DFT results

Task: estimate the PET-OMAD-S (machine-learned potential) result for YAlO3 (Imma, #74) (-0.75% [100] uniaxial strain).
Answer: volume 10.0 Å³/atom
When unstrained YAlO3 (P63/mmc) is measured, the volume is 12.34 Å³/atom (diffraction).

Q: What does PBE+D3(BJ) give for ordered ZrSSe0.5Te0.5 (P3m1, #156)?
A: The volume is 24.5 Å³/atom.

Task: estimate the DFT (LDA) result for PtAgNiAl (Pmmm, #47).
Answer: volume 13.5 Å³/atom

Q: What does DFT-PBE give for ordered Ba0.5Ca0.5IrO3 (P4/mmm, #123) (under 3 GPa)?
A: The volume is 12.7 Å³/atom.

Task: estimate the rigid-ion Morse (force field) result for ZrSi2O6 (C222).
Answer: volume 17.7 Å³/atom

Q: What does MACE-MPA-0 (machine-learned potential) give for V2Al5 (P4/mbm, #127)?
A: The volume is 15.8 Å³/atom.

Q: What does DFT (LDA) give for LaScO3 (P3m1)?
A: The volume is 13.3 Å³/atom.
Measurements on LaScO3 (Pnma) find a volume of 13.31 Å³/atom (diffraction).

Q: What does DFT-PBE give for ScAl2N3 (Cm, #8)?
A: The volume is 11.9 Å³/atom.

Task: estimate the DFT-PBEsol result for TlIn2P3 (P3m1, #156).
Answer: volume 26.0 Å³/atom

Q: What does DFT-PBE give for NbNiCuAl (P4mm, #99)?
A: The volume is 13.7 Å³/atom.

Task: estimate the GFN1-xTB (tight binding) result for Ga6P5As (P3m1, #156).
Answer: volume 22.7 Å³/atom

Task: estimate the SevenNet-0+D3(BJ) (machine-learned potential) result for ordered Ga0.5Al0.5N (P3m1, #156) (P3m1 ordering, 25% unlike pairs).
Answer: volume 10.9 Å³/atom

Task: estimate the TPSS result for ordered ZnS0.5Se0.5 (P3m1, #156).
Answer: volume 21.5 Å³/atom

Q: What does DFT-PBE give for CaTiMoO6 (P312, #149)?
A: The volume is 13.0 Å³/atom.

Q: What does DFT-PBEsol give for CsCl-type LiHg (Pm-3m) (-0.75% uniaxial strain along [110])?
A: The volume is 17.5 Å³/atom.
As measured, unstrained LiHg (Pm-3m) has a volume of 17.76 Å³/atom (diffraction).

Task: estimate the EAM (force field) result for WMo (R3).
Answer: volume 16.6 Å³/atom